Calculated properties

Crystal	Symmetry	Functional	Result	observed
PdAu4Al	Amm2	r2SCAN	elastic stiffness C44 43.9 GPa; elastic stiffness C55 25.7 GPa; elastic stiffness C66 29.9 GPa	-
Cs2OsF6	I4/mmm	r2SCAN	mh* (ab plane) 31 m₀	-
Co2HfAl	Fm-3m	r2SCAN	free-carrier plasma energy without interband screening 4.00 eV; position of the lowest plasmon resonance 16.87 eV; solar energy absorption of an opaque layer 52 %; visible light transmission (VLT) through a 10 nm film 27 %; avg. Im ε_inter for λ from 800 to 2500 nm 11	-
Y2PdPtIn4	Amm2	r2SCAN	elastic stiffness C44 33.2 GPa; elastic stiffness C55 54.2 GPa; elastic stiffness C66 77.3 GPa	-
PdTeO4	Pbcn	r2SCAN shifted to the HSE06 gap	calculated blueshift of the absorption onset from the bandgap 0.04 eV; direct optical absorption onset E_onset at 10 μm⁻¹ 1.62 eV; α_direct at λ = 589 nm 38 per μm; ideal solar cell efficiency η (thickness L = 0.5 μm, direct absorption) 31.3 %	-
EuCuBi	P6_3/mmc	r2SCAN+rVV10	magnetization M 2.34 μB/atom	saturation moment per atom 2.43 μB (hexagonal ZrBeSi-type, single crystal, in a saturating field, along c, 2 K, isothermal magnetisation up to 16 T)
elpasolite Rb2KYF6	Fm-3m	r2SCAN	nearest-neighbour bond length d(Y–F) 2.16 Å; nearest-neighbour bond length d(K–F) 2.50 Å; nearest-neighbour bond length d(Rb–F) 3.30 Å	-
Ba8RhP3Br4	R-3m	r2SCAN+rVV10 shifted to the HSE06 gap	n∞ 2.53; high-frequency dielectric constant ε∞ 6.38; refractive index at 589 nm 3.57; double refraction at long wavelengths 0.083; 589 nm birefringence 0.265; direct optical absorption onset E_onset at 1 μm⁻¹ 2.06 eV	-
Ag(OH)F	P2_12_12_1	r2SCAN	number of 2p electrons per fluorine atom in filled states 5.7; occupied F 2p band centre relative to the VBM -3.73 eV	-
Na7O2(PO4)	Ibam	HSE06	calculated VBM–CBM gap 2.97 eV	-
Zr2FeIr2CuAl2	P-4m2	r2SCAN	ħω_p 3.26 eV; rms electron group velocity at EF 3.41 ×10⁵ m/s; ρλ 17.5 ×10⁻¹⁶ Ω m²; minimum plasma energy ħω_p 3.14 eV; largest principal value of ωp 3.31 eV; ρ × λ (best axis) 16.6 ×10⁻¹⁶ Ω m²	-
YMgPdAu	F-43m	r2SCAN	nearest-neighbour bond length d(Mg–Pd) 2.95 Å; nearest-neighbour bond length d(Y–Au) 2.95 Å; nearest-neighbour bond length d(Y–Pd) 2.95 Å	-
Pd8SbTe2	C2/m	r2SCAN	nearest-neighbour bond length d(Pd–Te) 2.61 Å; nearest-neighbour bond length d(Pd–Sb) 2.71 Å	-
C22H24N2O6S	P1	r2SCAN+rVV10 shifted to the HSE06 gap	n∞ 1.72; high-frequency dielectric constant ε∞ 2.96; refractive index at 589 nm 1.77; double refraction at long wavelengths 0.256; 589 nm birefringence 0.286; reciprocal dispersive power 19	-
MnPt3Ga	C2/c	r2SCAN	density of states at the Fermi level 0.35 per eV per atom	-
Sr2Mg4AlSn3	P-4m2	r2SCAN	⟨V_Bader⟩(Sr) 22.1 Å3; ⟨V_Bader⟩(Mg) 8.2 Å3; ⟨V_Bader⟩(Al) 36.4 Å3; ⟨V_Bader⟩(Sn) 52.5 Å3	-
BaEr2S4	Pnma	r2SCAN	⟨V_Bader⟩(Ba) 25.7 Å3; ⟨V_Bader⟩(Er) 15.0 Å3; ⟨V_Bader⟩(S) 30.2 Å3	-
La2AgMnSe5	Cmcm	r2SCAN	elastic stiffness C11 105 GPa; elastic stiffness C12 52.3 GPa; elastic stiffness C13 39.6 GPa; elastic stiffness C22 113 GPa; elastic stiffness C23 49.0 GPa; elastic stiffness C33 99.9 GPa	-
W2FeB2	P4/mbm	r2SCAN	maximum ρλ over the transport axes 14.2 ×10⁻¹⁶ Ω m²	-
BaCuAgSb2	P4/nmm	r2SCAN+rVV10	maximum ρλ over the transport axes 58.3 ×10⁻¹⁶ Ω m²	-
PbErCuSe3	Pnma	r2SCAN shifted to the HSE06 gap	refractive index along the a axis at 589 nm 3.48; index of refraction for b-polarized light (589 nm) 3.67; n (E ∥ c, λ = 589 nm) 3.47	-
CoNb2(P2O7)3	P2_1/c	r2SCAN+U	elastic stiffness C46 5.6 GPa	-
CeAg2CuCl8	P-1	r2SCAN+rVV10	hole effective mass along [1−10] 0.98 m₀; hole eff. mass (7° from ab-plane normal) 7.0 m₀; m*h (7° off [110]) 16 m₀	-
LaAu2ZnGa2	P-3m1	r2SCAN	reflectivity (450 nm) 49 %; reflectivity (550 nm) 51 %; reflectivity (633 nm) 53 %; reflectivity (650 nm) 53 %	-